Simulation summary

Crystal, Space group, Functional, Remark, Result, measured
GdB6, Pm-3m, RPBE, -, spin moment of Gd 6.78 μB, "ordered moment = 6.9 μB (for Gd, by neutron diffraction)"
V2AlC MAX phase, -, revPBE+D3, -, elastic constant C33 369 GPa; elastic constant C44 178 GPa; elastic constant C66 142 GPa, -
Cs2CdSn3Se8, P212121, PBE0, -, volume 37.0 Å³ per atom, "volume = 33.44 Å³/atom (293 K, diffraction)"
hexagonal Na3Sb, -, rev-vdW-DF2, -, formation energy -0.46 eV per atom, formation enthalpy = -197.6 kJ/mol
SrB6, Pm-3m, PBE0, -, lattice constant a 4.182 Å, "a = 4.198 Å (CaB6 type, 300 K, X-ray diffraction)"
hexagonal perovskite Ba5Ta4O15, -, BLYP, -, volume 15.3 Å³ per atom, volume = 14.23 Å³/atom (diffraction)
C15 ZrMo2, -, r2SCAN-L, -, lattice constant a 7.607 Å, a = 7.598 Å (Laves)
δ-TiN, -, r2SCANh, -, TO phonon at Γ 536 cm⁻¹, -
Fe2B2O5, P-1, r2SCAN+D3, D3 may have made this false; in its own antiferromagnetic order, net magnetic moment 0.00 μB per atom, -
γ-Ni31Si12, -, HSE, -, formation energy -0.46 eV per atom, "formation enthalpy = -1850 kJ/mol, or -0.4459 eV/atom"
orthorhombic Cd2SnO4, -, optB88-vdW, -, lattice constant a 5.630 Å; lattice constant b 10.027 Å; lattice constant c 3.228 Å, "a = 5.546, b = 9.888, c = 3.193 Å (diffraction, on the paper's own axes)"
alpha-V2O5, Pmmn, r²SCAN, -, lattice constant b 11.523 Å; lattice constant c 4.362 Å, "a = 3.571, b = 11.544, c = 4.383 Å (diffraction, on the paper's own axes)"